Formula, Symmetry, experiment, Theory, Remark, Result
CdSb2O6, P-31m, -, HSE06, -, atomic volume 12.9 Å³ per atom
NaRh2H2, I4/mmm, -, r2SCAN, -, atomic volume 10.6 Å³ per atom
KNa2Nb3O9, P3c1, -, r2SCAN+rVV10, -, crystal density 4.57 g/cm^3; formation energy with respect to competing phases 15 meV/atom; atomization energy per atom 6.06 eV/atom
Sn3SeS2, Pnma, -, HSE06, -, calculated band gap 1.26 eV
CaMgZnP2, P3m1, -, "a calculation of effective masses (r2SCAN on HSE06's structure, without spin-orbit coupling)", -, lowest hole effective mass in any crystal direction 0.48 m₀; largest principal effective mass of holes 0.69 m₀; vertical energy spacing from the valence band edge to the next band below 0.00 eV; minimum energy separation to the next conduction band for states near the CBM 1.30 eV; smallest energy separation to the next band among states near the valence band maximum 0.00 eV
Ca2PI, R-3m, volume 29.75 Å³/atom (diffraction), r2SCAN, -, atomic volume 29.8 Å³ per atom
YPd2Si2, I4/mmm, -, r2SCAN, -, formation energy from the elements -0.98 eV/atom
HF·H2O, P3, -, "r2SCAN+rVV10, at 0 K, by one route", -, spontaneous polarization 37.7 μC/cm²
K2SeS4, C2/m, -, r2SCAN+rVV10, without LO-TO splitting, highest optical phonon frequency at Γ 489 cm-1
KAu(IO3)4, C2, -, r2SCAN, -, magnetic moment 0.00 μB per atom
Sr5Mg6Hg4P10, C2/m, -, r2SCAN, -, formation energy from the elements -0.89 eV/atom
Mg2SiC2, I-42d, -, r2SCAN, -, atomic volume 11.9 Å³ per atom
AgSbBr4, P2/c, -, r2SCAN+rVV10, -, formation energy from the elements -0.56 eV/atom
CsSb3O4Br2, Amm2, -, r2SCAN, -, atomic volume 22.8 Å³ per atom
HgCdPCl, C2/m, -, r2SCAN, -, ε_∞ 7.58
zinc squarate, C2/m, -, r2SCAN, -, atomic volume 10.9 Å³ per atom
Nb5W, Cmmm, -, PBEsol with the coupling to phonons, -, linear specific heat coefficient 31.14 mJ/(mol K²)
CsCl-type caesium iodide, -, -, r2SCAN+rVV10, -, magnetic moment 0.00 μB per atom
LiPtBe2, Fm-3m, -, r2SCAN, -, atomic volume 10.6 Å³ per atom
Cs3SbO4, I-43m, -, the Bethe-Salpeter equation (on r2SCAN's bands), -, Bethe-Salpeter binding energy E_b of the first singlet exciton 1.444 eV; energy of the first bright exciton relative to the lowest singlet exciton 316 meV; total oscillator strength of the lowest bright exciton 3.59 per nm³; singlet–triplet energy gap ΔE_ST 387.0 meV
RaAg2, P6/mmm, -, r2SCAN, -, atomic volume 31.7 Å³ per atom
Rb2LiLaF6, Fm-3m, -, r2SCAN, -, total (electronic + ionic) dielectric constant 11.4
SrPdSi, P213, -, r2SCAN, -, current spin polarization P (majority minus minority) 0.0 %
NpHf4C5, I4/mmm, -, r2SCAN, -, maximum local magnetic moment 2.18 μ_B; saturation magnetic polarisation J_s 0.00 T; absolute DOS spin polarization at E_F 0.0 %; FM stabilisation energy against the most favourable competing order -11 meV per magnetic atom